Within r2SCAN+D4, CuCdGaO$_{3}$ in P3m1 (at 12 GPa) (remark: doubtful: the average over energy may be far from the value at the Fermi level itself, and can even change the other way) is found to have a density of states within about 0.2 eV of the Fermi level of 0.669 states/eV per atom. Within DFT-r2SCAN, CePbCuO$_{4}$ in I4mm is found to have a density of states within about 0.2 eV of the Fermi level of 0.113 states/eV per atom. Within DFT-PBE, FeCoPd$_{2}$ in Fm$\bar{3}$m is found to have a density of states within about 0.2 eV of the Fermi level of 1.470 states/eV per atom, a mean Fermi velocity of 2.236 10⁵ m/s, a spin polarisation near the Fermi level of -86.57 % and a largest spin moment on one atom of 3.025 μB. A15 V$_{3}$Ge was studied in r2SCAN+rVV10, where its density of states within about 0.2 eV of the Fermi level equals 1.410 states/eV per atom. Experimentally, Fe3Pt (Pm-3m) has an ordered moment of 2.7 μB (for Fe). L12 Fe3Pt in Pm-3m was studied in BLYP, where its density of states within about 0.2 eV of the Fermi level equals 1.076 states/eV per atom, its mean Fermi velocity equals 3.273 10⁵ m/s, its spin polarisation near the Fermi level equals -51.01 % and its largest spin moment on one atom equals 2.659 μB. TaW3 in Ama2 was studied in DFT-PBE, where its density of states within about 0.2 eV of the Fermi level equals 0.646 states/eV per atom. Within MS2, Ta$_{2}$O$_{4}$Te in C2/m (at 6 GPa) (remark: doubtful) is found to have a density of states within about 0.2 eV of the Fermi level of 0.093 states/eV per atom. CsCl-type AuZn was studied in AM05, where its density of states within about 0.2 eV of the Fermi level equals 0.232 states/eV per atom and its mean Fermi velocity equals 14.85 10⁵ m/s. infinite-layer CaCuO$_{2}$ was studied in DFT-PBE, where its density of states within about 0.2 eV of the Fermi level equals 0.178 states/eV per atom and its mean Fermi velocity equals 6.603 10⁵ m/s. Within LAK, HfTiV$_{2}$Si$_{4}$ in Pm is found to have a density of states within about 0.2 eV of the Fermi level of 0.540 states/eV per atom. Experiment gives MnN (θ, tetragonally distorted rocksalt, I4/mmm) an ordered moment of 3.3 μB (for Mn, 298 K, neutron powder diffraction). Within DFT-PBEsol, MnN in P63mc is found to have a density of states within about 0.2 eV of the Fermi level of 0.790 states/eV per atom, a mean Fermi velocity of 2.779 10⁵ m/s, a spin polarisation near the Fermi level of -41.57 % and a largest spin moment on one atom of 1.081 μB. Ru3Ag in Cmmm was studied in DFT-PBEsol, where its density of states within about 0.2 eV of the Fermi level equals 1.343 states/eV per atom and its mean Fermi velocity equals 3.530 10⁵ m/s.